Calculated properties

r2SCAN run on In₃AlF₆ in Immm finished: total magnetic moment per atom = 0.0 μB/atom
PBEsol run on TaPt₃ in Pm3̄m finished: formation enthalpy = -0.6 eV/atom
r2SCAN run on NaHf₃N₄ in P6₃/mmc finished: D_calc = 10.29 g/cm³, energy relative to the most stable decomposition products = 64 meV atom⁻¹, E_coh = 6.58 eV/atom, N(E_F) = 0.13 per eV per atom
r2SCAN run on ZrWC2 in P63/mmc finished: D_calc = 10.88 g/cm³, E_coh = 7.79 eV/atom, N(E_F) = 0.028 per eV per atom
r2SCAN run on ScPt₈ in I4/mmm finished: volume per atom = 15 Å³ per atom
G0W0 with spin-orbit coupling run on InGaO3 in Pnma finished: calculated E_g = 4.0 eV; vs experiment: InGaO3 (β-Ga2O3 type, C2/m): band gap 3.3 eV (approximate)
DD-RSH-CAM run on CaC2-III in C2/m finished: calculated E_g = 4.6 eV
PBE0 run on Cs2NaGaF6 in Fm-3m finished: formation enthalpy = -2.9 eV/atom
r2SCAN+U run on CrVO₄ in Imma finished: volume per atom = 10 Å³ per atom; vs experiment: CrVO4 (Cmcm): volume 11.38 Å³/atom (diffraction)
r2SCAN run on Au₂Al₃Pb in P4/nmm finished: formation enthalpy = -0.3 eV/atom
HSE06 run on Mg7TiO9 in I4/mcm finished: D_calc = 3.61 g/cm³, energy relative to the most stable decomposition products = 25 meV atom⁻¹
r2SCAN run on YSi₂ in Cmcm, elements: metals finished: formation energy of the most stable exchange antisite pair = 1.09 eV
r2SCAN run on SmAlO₃ in Pnma (remark: 4f moments left out) finished: total magnetic moment per atom = 0.0 μB/atom
r2SCAN+rVV10 run on Hg₄Zn₃BeSe₈ in C2 finished: total magnetic moment per atom = 0.0 μB/atom
r2SCAN run on RbAlGeO₄ in P31c, (101̄0) slab finished: surface energy = 1.2 J/m^2
HSE06 run on Lu₃Bi₁₃O₂₄ in R3 finished: calculated E_g = 3.4 eV
r2SCAN run on α-NaFeO2-type KBiSe₂ finished: donor level depth E_C − E_D (hydrogenic model) = 5.7 meV, a_B* of a hydrogen-like donor = 42.4 Å, static dielectric constant for point-charge screening = 32.0
r2SCAN run on Si₂O₃Se in Ima2 finished: volume per atom = 19 Å³ per atom
r2SCANh run on TlBi₂₃Al₈O₄₈ in P1 finished: total magnetic moment per atom = 0.0 μB/atom
r2SCAN run on SnGe2 in I41/amd, (001) surface finished: surface energy = 0.9 J/m^2
LDA run on KRh6As4 in P-6m2 finished: volume per atom = 15 Å³ per atom
PBE0 run on Y₇Bi₃O₁₀Cl₁₀ in Pm finished: volume per atom = 20 Å³ per atom
r2SCAN+U+rVV10 run on NiTc2O8 in C2/m finished: maximum local magnetic moment = 1.70 μ_B, μ_0M = 0.00 T, energy by which FM order is favored over the best competing order = -1 meV per magnetic atom
r2SCAN run on Co2AsP3 in P21 finished: D_calc = 5.85 g/cm³, energy relative to the most stable decomposition products = 12 meV atom⁻¹, E_coh = 4.19 eV/atom